DFT results

Crystal	Space group	Case	Functional	Remark	Average volume per atom [A^3/atom]	lab value
cubic CGaPr<sub>3</sub>	Pm-3m, no. 221	-	SevenNet-l3i5 (machine-learned potential)	-	27.0	-
orthorhombic Sb<sub>2</sub>Se<sub>3</sub>	Pnma, no. 62	-	PBE+D3(BJ)	-	26.4	volume = 26.92 Å³/atom (diffraction)
B3 BeS	-	-	PBEsol	-	14.2	-
tetragonal ordered In<sub>0.5</sub>Ga<sub>0.5</sub>O	P4mm, no. 99	-	LDA	-	14.6	-
rhombohedral CoMgO<sub>6</sub>Ti<sub>2</sub>	R3, no. 146	-	rigid-ion Morse (force field)	-	10.6	-
cubic La2O3	Ia-3	+0.8% biaxial strain in the (111) plane	PBEsol	-	18.1	unstrained La2O3 (Ia-3): volume = 18.62 Å³/atom (diffraction)
orthorhombic GeHfO<sub>3</sub>	Amm2, no. 38	-	r2SCAN	-	13.7	-
tetragonal Al<sub>3</sub>CuLa	I4mm, no. 107	-	PBE	-	19.8	-
tetragonal BaHf<sub>2</sub>O<sub>6</sub>Pb	P4/mmm, no. 123	5 GPa	PBE	-	14.2	-
trigonal SeSn<sub>3</sub>Te<sub>2</sub>	P-3m1, no. 164	4 GPa	PBEsol	-	27.4	-
TiHf2NbO8	C2/m	-	PET-OMat-S (machine-learned potential)	-	12.1	-
monoclinic ordered ZnS<sub>0.1</sub>Se<sub>0.8</sub>Te<sub>0.1</sub>	Cm, no. 8	-	Stillinger-Weber (force field)	-	23.1	-
trigonal Al<sub>2</sub>C<sub>2</sub>Nb<sub>3</sub>Ti	P-3m1, no. 164	-2% (0001) biaxial strain	PBE	-	14.1	-
fcc Zr	-	-	revTPSS	-	22.6	Zr (Im-3m): volume = 23.72 Å³/atom (diffraction)
orthorhombic GeSi<sub>2</sub>Ti<sub>2</sub>Zr	Cmmm, no. 65	[100] axis strained uniaxially by +1.5%	rev-vdW-DF2	-	16.5	-
monoclinic B<sub>4</sub>CuFe<sub>2</sub>Pt	Pm, no. 6	-	MACE-MPA-0 (machine-learned potential)	-	8.9	-
orthorhombic Al<sub>2</sub>As<sub>2</sub>InSb	Imm2, no. 44	[001] axis strained uniaxially by -2%	PBEsol	-	26.4	-
rutile-type F<sub>2</sub>Ni	-	-	r2SCAN	-	11.0	volume = 11.11 Å³/atom (diffraction)
tetragonal GeN<sub>4</sub>Si<sub>2</sub>Zn	I-4, no. 82	1.5 GPa	PBE	-	11.5	-
rhombohedral FePSe<sub>3</sub>	R-3, no. 148	-	rev-vdW-DF2	doubtful: it relaxed to a cell whose proportions differ from the given one's by over 8%	19.4	FePSe3 (R3): volume = 22.43 Å³/atom (diffraction)
hexagonal N<sub>3</sub>Ta<sub>2</sub>V	P-62m, no. 189	-	MACE-MPA-0 (machine-learned potential)	-	10.7	-
cubic Ca<sub>2</sub>O<sub>6</sub>SnZr	Fm-3m, no. 225	10 GPa	rigid-ion Morse (force field)	-	12.8	-
ZrNbRu2Si2	Pm	-1% biaxial strain in the (010) plane	r2SCAN	-	15.2	-
monoclinic Ge<sub>2</sub>IrMo	P2<sub>1</sub>, no. 4	-0.8% (001) biaxial strain	r2SCAN	-	15.2	-
cubic Cl<sub>6</sub>K<sub>2</sub>Sn	Fm-3m, no. 225	-	LDA	-	25.0	volume = 27.64 Å³/atom (diffraction)
NbRu	R-3m	-	SevenNet-0 (machine-learned potential)	-	16.3	NbRu (P4/mmm): volume = 15.21 Å³/atom (diffraction)
VNbC2	P-6m2	-	MACE-MPA-0 (machine-learned potential)	-	10.5	-
Na2SrV4O12	P4/nbm	+1.5% uniaxial strain along [110]	PBEsol	-	14.7	unstrained Na2SrV4O12 (P4/nbm): volume = 14.77 Å³/atom (diffraction)
rhombohedral CNTiW	R3m, no. 160	-	PBEsol	-	9.9	-
Bi2FeAlO6	R3, rhombohedral	(11-20) plane strained biaxially by +0.8%	MACE-MPA-0 (machine-learned potential)	-	12.5	-
monoclinic MgMnOS	Cm, no. 8	-	PBE	-	15.9	-
tetragonal Ge<sub>5</sub>Si	I-4m2, no. 119	-	revTPSS	-	22.6	-